DFT results

| formula | space group | case | functional | result | experiment |
|---|---|---|---|---|---|
| stannite-type copper cadmium tin selenide | - | - | HSE06+D3 | computed band gap E_g 0.77 eV | band gap = 0.96 eV |
| L12 FePd₃ | - | - | revPBE | E_f -0.12 eV/atom | formation enthalpy = -63.99 kJ/mol, or -0.1658 eV/atom (high-temperature direct synthesis calorimetry) |
| rock-salt lithium bromide | Fm3̄m | - | SCAN | a 5.465 Å | a = 5.5 Å (rock-salt, powder X-ray diffraction) |
| cadmium antimonide | Pbca | on the r2SCAN+rVV10 structure | G0W0@PBE | computed minimum direct band gap 0.55 eV | - |